DFT results

We ran GGA-PBEsol on Ti5Nb4Ir [P4/mmm] and found that its electronic density of states near the Fermi level (within about 0.2 eV) is 1.489 states/eV per atom. We ran TM on PtPdSi2 [Fm-3m] and found that its electronic density of states near the Fermi level (within about 0.2 eV) is 0.299 states/eV per atom and its mean carrier speed at the Fermi energy is 9.479 10⁵ m/s. When MoIr2Co [Cmcm] ((001) biaxial strain, ε = +1.5%) is calculated with GGA-PBEsol, the electronic density of states near the Fermi level (within about 0.2 eV) is 0.885 states/eV per atom, the strain energy is 11.48 meV/atom and the mean in-plane stress (negative in compression) is 8.967 GPa. When PdCd [Pm-3m] is calculated with rev-vdW-DF2, the electronic density of states near the Fermi level (within about 0.2 eV) is 0.410 states/eV per atom. We ran MS-PBEl on Ni5Cu [P-6m2] and found that its electronic density of states near the Fermi level (within about 0.2 eV) is 0.947 states/eV per atom, its spin polarisation in the vicinity of the Fermi level is -66.94 % and its largest local magnetic moment (spin contribution) is 0.803 Bohr magnetons. When SrPtGa2Si [I4mm] (P = 2.5 GPa) is calculated with r2SCAN meta-GGA, the electronic density of states near the Fermi level (within about 0.2 eV) is 0.366 states/eV per atom. We ran r2SCAN meta-GGA on NaTlRuF6 [F-43m] (remark: doubtful: the average over energy may be far from the value at the Fermi level itself, and can even change the other way) and found that its electronic density of states near the Fermi level (within about 0.2 eV) is 0.858 states/eV per atom. We ran r2SCAN+rVV10 on Rh8Cu [I4/mmm] and found that its electronic density of states near the Fermi level (within about 0.2 eV) is 1.618 states/eV per atom. We ran DFT-LDA on Zn2PbSe4 [I-42m] (keeping the Zn2SnSe4 lattice) and found that its electronic density of states near the Fermi level (within about 0.2 eV) is 0.094 states/eV per atom. We ran GGA-PBEsol on rutile ruthenium dioxide (+2.25% [100]/[001] shear strain) and found that its electronic density of states near the Fermi level (within about 0.2 eV) is 0.589 states/eV per atom, its strain energy is 1.867 meV/atom and its σ_shear is 2.593 GPa. When Ge4SSeTe2 [I-42m] is calculated with DFT-LDA, the electronic density of states near the Fermi level (within about 0.2 eV) is 0.415 states/eV per atom. We ran WC on PdNi2 [P-3m1] and found that its electronic density of states near the Fermi level (within about 0.2 eV) is 1.667 states/eV per atom, its mean carrier speed at the Fermi energy is 2.557 10⁵ m/s, its spin polarisation in the vicinity of the Fermi level is -77.75 % and its largest local magnetic moment (spin contribution) is 0.779 Bohr magnetons. When Mg4Co2NiZn [R-3m] is calculated with r2SCAN meta-GGA, the electronic density of states near the Fermi level (within about 0.2 eV) is 0.493 states/eV per atom, the spin polarisation in the vicinity of the Fermi level is -35.85 %, the G_H is 45.50 GPa, the E_VRH is 111.7 GPa, the elastic stiffness coefficient c11 is 145.9 GPa and the elastic stiffness coefficient c12 is 38.38 GPa. When D019 Fe3Ga (+3% equibiaxial strain in (0001), other strain components zero) is calculated with GGA-PBEsol, the electronic density of states near the Fermi level (within about 0.2 eV) is 0.628 states/eV per atom, the spin polarisation in the vicinity of the Fermi level is -30.54 %, the largest local magnetic moment (spin contribution) is 2.235 Bohr magnetons, the MCA energy (positive for easy-axis anisotropy) is -0.148 meV/atom, the K_MCA (> 0 for an easy axis) is -1.933 MJ/m³ and the local orbital moment on the most magnetic species is 0.055 Bohr magnetons. In the lab, unstrained Fe3Ga (Fm-3m) shows an ordered moment of 2.5 μB (for Fe). When Cd2LaPt [Cmcm] is calculated with r2SCAN meta-GGA, the electronic density of states near the Fermi level (within about 0.2 eV) is 0.393 states/eV per atom. When a sheet of HfZrTaS6 (-1.2% biaxial strain in its plane) is calculated with r2SCAN+rVV10, the electronic density of states near the Fermi level (within about 0.2 eV) is 0.308 states/eV per atom.